Calculated properties

According to PBE, CuNiF4 [Cmmm, No. 65] (remark: doubtful) has a lattice constant a of 6.653 Å, a lattice parameter b of 6.795 Å, a unit-cell parameter c of 3.114 Å, a crystal density of 4.677 g/cm^3, a ⟨dNN⟩ of 2.012 Å and a minimum first-shell coordination distance d_min of F of 1.991 Å.

According to GW (G0W0@PBE), Zn2SSe [P-4m2, No. 115] has a calculated minimum direct band gap of 2.612 eV.

At the PBE level, Co4HfTiSi4 [Cmmm, No. 65] shows a crystal density of 7.272 g/cm^3, a ⟨dNN⟩ of 2.353 Å, a lattice constant a of 5.223 Å, a lattice parameter b of 9.618 Å, a unit-cell parameter c of 5.223 Å and an avg. NN distance at the Ti site (16 neighbors) of 2.943 Å.

According to PET-OMAD-S (machine-learned potential), Bi2O2S [I4/mmm, No. 139] (remark: doubtful: the cell is unstable against strain in DFT) has a C44 of 1.86 GPa.

According to PBEsol, LiGaS2 [P-3m1, No. 164] (-1.5% biaxial strain in the (0001) plane) has a static εr of 19.7.

According to rigid-ion Morse (force field), Zn2SnSiO6 [R3] has a B0 of 159 GPa.

According to PET-OMAD-S (machine-learned potential), InAlAsSb [R3m, No. 160] (-1.2% biaxial strain in the (0001) plane) has a strain energy per atom of 2.834 meV per atom and a mean in-plane stress (negative in compression) of -1.360 GPa.

According to LDA, HfSTe [P63mc, No. 186] (remark: doubtful) has a mean density of states in a window of roughly ±0.2 eV centred on EF of 0.363 states/eV per atom.

According to PBE, BaCaLuAsO6 [P42/mmc, No. 131] (+1% biaxial strain in the (001) plane) has a volume per atom of 13.3 Å3/atom.

According to r²SCAN, a sheet of TaMoSe2S2 (remark: doubtful) has a work function Φ of 5.75 eV.

According to revPBE, high quartz (SiO2) has a calculated electronic band gap of 5.94 eV. Experimentally, SiO2 (phase not stated) has a band gap of 9.0 eV (300 K).

At the PBE level, Ta2Nb4C3 [Cm] (remark: doubtful: it includes the strain energy of another functional's geometry) shows a formation energy per atom of -0.57 eV per atom.

According to PBE, NbP [Fm-3m, No. 225] has a formation energy per atom of -0.64 eV per atom.

At the PBEsol level, tetrataenite (NiFe) shows a lattice constant a of 2.468 Å, a unit-cell parameter c of 3.533 Å, a crystal density of 8.838 g/cm^3, a ⟨dNN⟩ of 2.468 Å, a minimum first-shell coordination distance d_min of Ni of 2.468 Å and a longest Ni–neighbour distance in the first coordination sphere of 2.483 Å. In experiments on it, a = 2.533, c = 3.582 Å (tetrataenite, tetraauricupride type, primitive tetragonal cell, Z=1). In experiments on NiFe (tetrataenite, P4/mmm), the density is 8.28 g/cm³.

At the LDA level, AlBAs2 [R3m, No. 160] (+3% uniaxial strain along [0001]) shows a volume per atom of 18.2 Å3/atom.

According to r²SCAN, Ba2HfPbO6 [P4/mmm, No. 123] (remark: doubtful: it includes the strain energy of another functional's geometry) has a formation energy per atom of -2.84 eV per atom.

According to LDA+SOC, GeS [F-43m, No. 216] (remark: doubtful) has a mean density of states in a window of roughly ±0.2 eV centred on EF of 0.134 states/eV per atom.

At the PBEsol level, Al2B3As5 [R3m] shows a volume per atom of 17.2 Å3/atom.

At the PBE level, BiSc2F9 [Cmmm, No. 65] (remark: doubtful) shows a me* of 0.62 m_0.

At the PBE0@PBE level, ZrHf3O8 [Cmmm] (+3.6% shear strain between [001] and [100]) shows a calculated minimum direct band gap of 6.365 eV.

According to HSE03, Cs2Pb2Cl3Br3 [P4mm, No. 99] (remark: doubtful: it includes the strain energy of another functional's geometry) has an energy relative to the P-4m2 ordering of -0.608 meV per atom.

At the PBEsol level, TaNbAl6 [P4/mmm, No. 123] (+0.5% biaxial strain in the (001) plane) shows an out-of-plane strain normal to (001) of -0.185 %.

According to LDA, Nb2N [P-3m1, No. 164] has a mean density of states in a window of roughly ±0.2 eV centred on EF of 0.373 states/eV per atom and a mean Fermi velocity ⟨vF⟩ of 6.343 10⁵ m/s.

At the TPSS level, an isolated sheet of WMoS4 shows an electron affinity of 4.16 eV.

At the PBE level, NbMoN2 [P-3m1] shows a formation energy per atom of -0.69 eV per atom.

According to PBEsol, Fe6CoPt5 [P4/mmm] (on the lattice of Fe6CoNi5) (remark: doubtful) has a mean density of states in a window of roughly ±0.4 eV centred on EF of 1.061 states/eV per atom.

According to LDA, MgMn2S4 [Fd-3m, No. 227] (-3% uniaxial strain along [110]) has a crystal density of 3.793 g/cm^3, a ⟨dNN⟩ of 2.301 Å, a minimum first-shell coordination distance d_min of Mg of 2.358 Å, a longest Mg–neighbour distance in the first coordination sphere of 2.364 Å and a mean ε_trans of 1.103 %.

According to MACE-MPA-0 (machine-learned potential), C11b MoSi2 (-1.5% biaxial strain in the (110) plane) (remark: without LO-TO splitting) has a top zone-centre optical mode of 403 cm⁻¹. Measurements on unstrained MoSi2 (I4/mmm) find a highest zone-centre phonon of 440 cm⁻¹ (Raman scattering).

According to PBE+D3(BJ), 1T-HfSe2 (-1% biaxial strain in the (0001) plane) has a strain energy per atom of 2.622 meV per atom and a mean in-plane stress (negative in compression) of -1.473 GPa.

According to PBEsol, MgCdSn4O6 [P3m1, No. 156] has a crystal density of 5.831 g/cm^3, a ⟨dNN⟩ of 2.178 Å, a lattice constant a of 3.391 Å, a unit-cell parameter c of 20.23 Å and an avg. NN distance at the Sn site (4 neighbors) of 2.329 Å.

At the SevenNet-l3i5 (machine-learned potential) level, Sn2HfTiO6 [Amm2, No. 38] (remark: without LO-TO splitting) shows a top zone-centre optical mode of 660 cm⁻¹.

At the MACE-MPA-0 (machine-learned potential) level, ε-Fe3N (-1% biaxial strain in the (11-20) plane) shows a volume per atom of 10.1 Å3/atom. In experiments on unstrained Fe3N (P6322), the volume is 10.58 Å³/atom (diffraction).